* ordered Ge<sub>0.5</sub>Si<sub>0.5</sub>O<sub>2</sub> [No. 4]: MACE-MPA-0 (machine-learned potential) volume per atom 15.9 Å³ per atom
* C<sub>4</sub>Cr<sub>3</sub>NbTa<sub>4</sub> [No. 6]: MACE-MPA-0 (machine-learned potential) VRH shear modulus G 92.24 GPa, E<sub>VRH</sub> 243.8 GPa, Poisson's ratio (Voigt–Reuss–Hill average) 0.322, polycrystalline P-wave velocity 5.562 km/s, transverse acoustic velocity v<sub>T</sub> in polycrystalline form 2.852 km/s, θ<sub>D</sub> from elastic constants 410.3 K
* wurtzite GaN [No. 186], under uniaxial strain of +1.5% in the [11-20] direction: DFT-PBEsol calculated band gap 1.79 eV [measured: unstrained GaN (hexagonal, P63mc): band gap 3.4 eV]
* ordered Ba<sub>2</sub>Zr<sub>0.5</sub>Ti<sub>0.5</sub>SnO<sub>6</sub> [No. 139]: r2SCANh calculated band gap 3.67 eV
* B<sub>2</sub>Ga<sub>3</sub>NP<sub>4</sub> [No. 160]: hybrid DFT (HSE06) calculated smallest direct gap 0.468 eV
* A15 V3Si [Pm-3n], at 12 GPa: DFT (LDA) average DOS within approximately ±0.2 eV of the Fermi level 1.468 states/eV per atom
* ordered HfSi<sub>0.75</sub>Ge<sub>0.25</sub> [No. 10], in the Ti<sub>4</sub>Si<sub>3</sub>Ge lattice: DFT-PBEsol average nearest-neighbour interatomic distance 2.602 Å, mean Hf-site bond distance (CN = 12) 2.754 Å
* ordered Mg<sub>0.4</sub>Zn<sub>0.6</sub>O [No. 160]: MACE-MPA-0 (machine-learned potential) volume per atom 12.3 Å³ per atom
* Ge<sub>2</sub>S<sub>5</sub>SbSc, two-dimensional (2D) nanosheet: DFT-PBEsol (remark: doubtful) ionization potential 6.52 eV
* hcp Zn [No. 194]: PET-OMat-S (machine-learned potential) volume per atom 15.1 Å³ per atom [measured: volume 15.21 Å³/atom (diffraction)]
* CoFeSe<sub>2</sub> [No. 115], in the MnFeSe<sub>2</sub> lattice: DFT (LDA) (remark: doubtful) average DOS within approximately ±0.2 eV of the Fermi level 0.587 states/eV per atom, average Fermi velocity 2.989 10⁵ m/s
* FeLi<sub>3</sub>N<sub>2</sub> [No. 72], +1% strain along the [010] axis, no transverse cell relaxation: DFT-PBEsol average DOS within approximately ±0.4 eV of the Fermi level 0.369 states/eV per atom, spin polarization near the Fermi level -33.02 %, maximum local spin moment 0.647 μB, E<sub>strain</sub> 0.445 meV/atom, uniaxial stress (+ tensile, − compressive) 2.395 GPa
* As<sub>3</sub>Ga<sub>2</sub>In [No. 119], biaxial ε<sub>∥</sub> = +0.8%, (001) plane: LAK calculated band gap 0.93 eV
* Na3OCl [Pm-3m], -2% biaxial strain in the (111) plane: DFT (LDA) hole effective mass m<sub>h</sub>* harmonically averaged over directions 1.580 m₀, E<sub>strain</sub> 3.050 meV/atom, average in-plane stress (σ<sub>xx</sub> + σ<sub>yy</sub>)/2 (tensile > 0) -1.565 GPa
* B2 LaMg: DFT-PBEsol volume per atom 29.8 Å³ per atom [measured: volume 31.05 Å³/atom (diffraction)]
* Al<sub>3</sub>As<sub>3</sub>Mn<sub>6</sub>Zr [No. 187], biaxial ε<sub>∥</sub> = +3%, (0001) plane: SCAN average DOS within approximately ±0.4 eV of the Fermi level 0.412 states/eV per atom, spin polarization near the Fermi level -20.12 %, maximum local spin moment 2.504 μB
* In<sub>2</sub>Te<sub>3</sub> [No. 156]: PBE+D3(BJ) average DOS within approximately ±0.2 eV of the Fermi level 0.359 states/eV per atom, ΔE relative to Imm2 213.0 meV/atom
* AgAu<sub>2</sub>InSn [No. 156], biaxial ε<sub>∥</sub> = -2.4%, (10-10) plane: DFT-PBE unit-cell parameter c 5.975 Å, mass density 10.89 g/cm^3, average nearest-neighbour interatomic distance 2.791 Å, shortest Sn nearest-neighbour distance 2.813 Å, longest Sn–X distance (X = first-shell neighbor) 3.776 Å, strain perpendicular to the (10-10) plane 4.356 %
* CoIrRuTa [No. 47]: LAK calculated band gap 0.00 eV
* GeN<sub>4</sub>Si<sub>2</sub> [No. 11]: LAK calculated smallest direct gap 4.748 eV
* SnHf3O4H6 [Fm-3m], at 12 GPa: DFT-PBEsol a 10.21 Å, mass density 9.047 g/cm^3, average nearest-neighbour interatomic distance 2.020 Å, mean Sn-site bond distance (CN = 4) 2.255 Å
* ordered In<sub>0.25</sub>Sc<sub>0.25</sub>Al<sub>0.5</sub>N [No. 156], under 6 GPa pressure: DFT-PBE ε<sub>s</sub> 10.9
* K2SeBr6 [Fm-3m]: PBE+D3 (remark: doubtful) hole effective mass m<sub>h</sub>* harmonically averaged over directions 1.060 m₀
* ordered Hg<sub>0.25</sub>Zn<sub>0.75</sub>S<sub>0.75</sub>Se<sub>0.25</sub> [No. 156]: PET-OMat-S (machine-learned potential) elastic modulus C<sub>44</sub> 21.73 GPa, Poisson's ratio (Voigt–Reuss–Hill average) 0.315, polycrystalline P-wave velocity 4.162 km/s, transverse acoustic velocity v<sub>T</sub> in polycrystalline form 2.162 km/s, θ<sub>D</sub> from elastic constants 255.0 K